Simulation summary

When CaLaFeMoO6 [Pc] is calculated with r²SCAN+U, the magnetic moment is 0.30 μB/atom.
We ran r2SCAN meta-GGA on Mn3Ga4 [C2/m] (remark: the magnetic order is undecided) and found that its magnetic moment is 0.00 μB/atom.
We ran r2SCAN meta-GGA on La2Ni3Ge [R-3m] and found that its mean atomic volume is 17.4 Å3/atom.
We ran HSE06 hybrid DFT on ordered Hg0.2Cd0.4Zn0.4Se [I-4m2] and found that its calculated bandgap energy is 1.23 eV.
When PdCd [P4/mmm] is calculated with r²SCAN+rVV10, the heat of formation is -0.47 eV per atom.
We ran strained cells' stresses (r²SCAN+rVV10) on cubic BaSnO3 and found that its P-wave modulus (AMSET input) is 305 GPa.
When Y2MnFeO6 [P21/c] is calculated with HSE06, on the structure from r²SCAN+U, the high-frequency relative permittivity is 5.00.
We ran r²SCAN+U on hetaerolite (ZnMn2O4) and found that its mean atomic volume is 10.8 Å3/atom. Measurements on ZnMn2O4 (I41/amd) find a volume of 10.80 Å³/atom (diffraction).
We ran AMSET without the carriers' screening of phonons (r²SCAN's bands fitted to HSE06's, with spin-orbit coupling) on chalcopyrite-type ZnSiP2 and found that its hole mobility at 600 K (AMSET) is 82 cm² V⁻¹ s⁻¹, its AMSET power factor S²σ at optimal hole doping at 600 K is 48.8 μW/(cm K²), its S (AMSET, p = 10¹⁹ cm⁻³, T = 600 K) is 423 μV K⁻¹, its ZT_max (p-type, T = 600 K, κph assumed) is 1.17, its AMSET hole mobility along the second-best axis at 600 K is 79 cm² V⁻¹ s⁻¹ and its 1/τ_POP (holes, pure crystal, 600 K) is 36.1 per ps.
We ran r2SCAN meta-GGA on NdTb [P63/mmc] (remark: 4f moments left out; the magnetic order is undecided) and found that its maximum local moment m_max is 0.17 μ_B, its μ0M is 0.00 T, its abs((N_↑ − N_↓)/(N_↑ + N_↓)) at EF is 0.00 % and its min(E_non-FM) − EFM is -2 meV per magnetic atom.
We ran r²SCANh on Sr5Ta2O10 [Cmc21] and found that its mean atomic volume is 15.4 Å3/atom.
When Ag2CdSnSe3S [Cm] is calculated with r2SCAN meta-GGA, the magnetic moment is 0.00 μB/atom.
We ran r²SCAN+U on Cu7Mn11O24 [P1] and found that its heat of formation is -1.58 eV per atom.
When AgMg2AlTe4 [I-42m] is calculated with full matrix elements in PBEsol, on HSE06's bands, the mobility of electrons from a full-matrix-element calculation is 630 cm² V⁻¹ s⁻¹.
We ran r2SCAN meta-GGA on perovskite CaSnO3 and found that its κL along a at 300 K (BTE, r2SCAN) is 6.55 W/mK, its κ_lat,b (300 K, BTE, r2SCAN) is 7.07 W/mK, its lattice thermal conductivity κL in the c direction at 300 K from the phonon BTE with the r2SCAN functional is 6.87 W/mK, its phonon MFP at 50% of cumulative κL at 300 K from the Boltzmann transport equation with r2SCAN is 36.8 nm, its r2SCAN-BTE orientationally averaged lattice thermal conductivity at 300 K in the isotopically pure limit is 6.90 W/mK and its 4ph scattering rate Γ_4ph normalised by the total rate for heat-carrying modes at 300 K (BTE with r2SCAN force constants) is 13.2 %. Measurements on CaSnO3 (Pnma) find a thermal conductivity of 0.03 W/(cm K) (337.4 K, specimen density 5.08 g/cm3, 0.57% water absorption, second run) and a thermal conductivity of 0.0333 W/(cm K) (ceramic, 338.6 K, sample density 5.08 g/cm3, water absorption 0.57%, longitudinal heat flow).
When ScMn2Ga5 [I4/mmm] is calculated with r²SCAN+DMFT at 600 K with a fixed double counting, paramagnetic, from the conductivity under 0.5 eV, the plasma energy ħω_p from σ1(ω) below 0.5 eV in dynamical mean-field theory is 3.88 eV.
When Na2MgGeTe4 [I-42m] is calculated with AMSET without the carriers' screening of phonons (r²SCAN's bands fitted to HSE06's, with spin-orbit coupling), the hole mobility at 900 K (AMSET) is 4 cm² V⁻¹ s⁻¹, the AMSET power factor S²σ at optimal hole doping at 900 K is 10.6 μW/(cm K²), the S (AMSET, p = 10¹⁹ cm⁻³, T = 900 K) is 514 μV K⁻¹, the ZT_max (p-type, T = 900 K, κph assumed) is 0.69, the AMSET hole mobility along the second-best axis at 900 K is 5 cm² V⁻¹ s⁻¹ and the 1/τ_POP (holes, pure crystal, 900 K) is 460.9 per ps.
When Lu3TaO7 [C2221] is calculated with Boltzmann equation in r²SCAN, the fraction of the phonon thermal conductivity carried by interband tunneling at 300 K (r2SCAN BTE) is 29.54 %, the lattice thermal conductivity anisotropy ratio κ_max/κ_min at 300 K (BTE, r2SCAN) is 1.46, the r2SCAN phonon thermal conductivity κph in the direction of poorest heat conduction at 300 K is 1.81 W/mK, the ⟨Γ/ω⟩ (phonon BTE, r2SCAN, 300 K) is 4.33 % and the κl,avg (300 K, phonon BTE, r2SCAN) is 2.15 W/mK.
We ran r2SCAN meta-GGA on NbOsB(021) [Pbam] and found that its surface energy per unit area is 3.33 J m⁻².
When β-Ga2Se3 is calculated with HISS, the HISS-predicted energy gap is 2.49 eV and the offset of the lowest direct gap above the band gap calculated with HISS is 0.00 eV. Measurements on it find a band gap of 2.04 eV (β, 77 K, indirect, electroabsorption).
When olivine-type CaCoGeO4 is calculated with r²SCAN+U, the modulus of rigidity (G) is 48 GPa and the Young's modulus E is 125 GPa.
We ran r2SCAN meta-GGA on Er2ZnGe3 [Fmmm] and found that its heat of formation is -0.59 eV per atom.
We ran harmonic phonons in HSE06 (with PBEsol+U's Born charges) on Y3VO6 [Cmc21] (element: O) and found that its rms vibrational amplitude of oxygen along a single axis at 0 K with the HSE06 hybrid functional is 0.0558 Å and its rms vibrational amplitude of oxygen along a single axis at 298 K with the HSE06 hybrid functional is 0.08 Å.
When Ba2IrAu [P-3m1] is calculated with r2SCAN meta-GGA, the heat of formation is -0.48 eV per atom.